Calculated properties

compound, symmetry, case, method, remark, result, observed
SnSiAs2, I-42d, -, PBEsol, -, volume per atom 23 Å3/atom, -
Sc2STe2, R-3m, +1.6% biaxial strain in the (0001) plane, HSE06, -, calculated bandgap energy 0.7 eV, -
γ-MnS, P63mc, spins parallel, HSE12s, -, largest on-site spin moment 4.577 Bohr magnetons, "MnS (wurtzite, P63mc): ordered moment 5 μB (for Mn)"
MoPdS4, P21/c, on the lattice of MoPdSe4, PBEsol, -, calculated bandgap energy 0.0 eV, -
Mg3Hg2S3Te2, I-4m2, -, PBEsol, -, E_f -0.7 eV atom⁻¹, -
DyY9FeIn3, P63/mmc, -, PBE, -, E_f -0.3 eV atom⁻¹, -
Ta7Nb, C2/m, -, PET-OMat-S (machine-learned potential), -, polycrystalline shear modulus in the Voigt-Reuss-Hill approximation 31.15 GPa; VRH Young's modulus 88.48 GPa; Poisson's ratio (Voigt–Reuss–Hill average) 0.420; longitudinal sound speed in the polycrystalline material 3.829 km/s; polycrystalline transverse sound velocity 1.420 km/s; Debye temperature (elastic) 182.2 K, -
Ru3Al2B2, Cmmm, -, PBEsol+DMFT, -, maximum long-time d-shell magnetic moment in the paramagnetic phase 0.118 Bohr magnetons; largest equal-time local magnetic moment of any d shell 1.488 Bohr magnetons; QP mass enhancement 1.144, -
Fe2Co3Mn4, C2/m, -, HSE06, doubtful: it includes the strain energy of another functional's geometry, E_f 0.7 eV atom⁻¹, -
TiSn3S7Te, P3m1, +1.2% uniaxial strain along [11-20], r2SCAN+rVV10, -, strain averaged over the two transverse directions -0.345 %, -
Ir4HgAl3, P4/mmm, -, LDA, doubtful: it includes the strain energy of another functional's geometry, E_f -0.6 eV atom⁻¹, -
4Hb-TaS2, P63/mmc, -, r2SCAN+D3(BJ), -, density ρ 7.069 g cm⁻³; average nearest-neighbour interatomic distance 2.465 Å; lattice parameter a 3.342 Å; unit-cell parameter c 23.80 Å; mean distance between the tantalum site and the 6 closest atoms 2.465 Å, "a = 3.332, c = 23.62 Å (4Hb); TaS2 (phase not stated): density 6.86 g/cm³"
Ta2Pd4Cu3, C2/m, -, PET-OMat-S (machine-learned potential), -, E_f -0.3 eV atom⁻¹, -
Ti4AlC2Se, P-6m2, -, PET-MAD-S 1.6 (machine-learned potential), -, incompressibility 138 GPa, -
Ag2MgGeS4, I-42m, -, PBEsol+D3, -, volume per atom 18 Å3/atom, -
La2RhGa4Ge2, I4/mmm, -, PBEsol, -, lowest optical-branch frequency at the BZ center (negative for an imaginary mode) 63.92 cm-1, -
HfZr4N5, I4/mmm, -1.2% biaxial strain in the (001) plane, LDA, -, average DOS within approximately ±0.2 eV of the Fermi level 0.302 states/eV per atom; elastic strain energy 7.127 meV/atom; direction-averaged in-plane stress σ_ip (positive for tension) -8.912 GPa, -
Heusler Co2FeGe, Fm-3m, -, HSE06, -, incompressibility 197 GPa, -
Nb2Mo2S7Se, P3m1, -, r2SCAN+D3(BJ), -, average DOS within approximately ±0.4 eV of the Fermi level 0.360 states/eV per atom, -
Ta4Ru3Co, I4/mmm, -, SevenNet-0 (machine-learned potential), -, lowest optical-branch frequency at the BZ center (negative for an imaginary mode) -74.35 cm-1, -
TaWS2Te2, P3m1, "-3.6% biaxial strain in the (0001) plane, other dimensions held", r2SCAN+D3(BJ), "doubtful: the average over energy may be far from the value at the Fermi level itself, and can even change the other way", average DOS within approximately ±0.4 eV of the Fermi level 0.486 states/eV per atom, -
Zr4WC4, I4/m, -, r2SCAN, -, incompressibility 211 GPa, -
Co3Pd2, R-3m, spins alternating (11-20) planes, SOGGA11, doubtful: it includes the strain energy of another functional's geometry, energy relative to the ferromagnetically initialized state 237.6 meV per Co atom, -
RhRuAl, Fmmm, -, PBEsol, -, average DOS within approximately ±0.2 eV of the Fermi level 0.828 states/eV per atom, -
CrRh5, P4/mmm, -2.4% uniaxial strain along [100], MS-B86bl, -, volume per atom 13 Å3/atom, -
CaPbTe2, P4/mmm, on the lattice of CaSnTe2, HSE06, -, average nearest-neighbour interatomic distance 3.182 Å; mean distance between the lead site and the 6 closest atoms 3.190 Å, -
W2RuCo, P4/mmm, -, SCAN, -, average DOS within approximately ±0.2 eV of the Fermi level 0.718 states/eV per atom; Fermi velocity averaged over the Fermi surface 5.449 10⁵ m/s, -
LaOH, F-43m, -, PBEsol+D3(BJ), -, calculated bandgap energy 3.4 eV, -
Ga4SbAs3, Cm, -1.5% uniaxial strain along [001], r2SCAN, -, "elastic strain energy 1.940 meV/atom; σ (uniaxial, tension positive) -1.716 GPa", -
Pd2AsTe, P-6m2, -, r2SCAN, -, volume per atom 20 Å3/atom, -
rhombohedral S, -, -1.5% biaxial strain in the (11-20) plane, PET-MAD-S 1.6+D3(BJ) (machine-learned potential), -, volume per atom 23 Å3/atom, "unstrained S (R-3): volume 23.56 Å³/atom (183 K, diffraction)"
AgInSe2, P4/mmm, -, r2SCAN, -, average DOS within approximately ±0.4 eV of the Fermi level 0.379 states/eV per atom; E − E(R-3m ordering) 68.44 meV/atom, -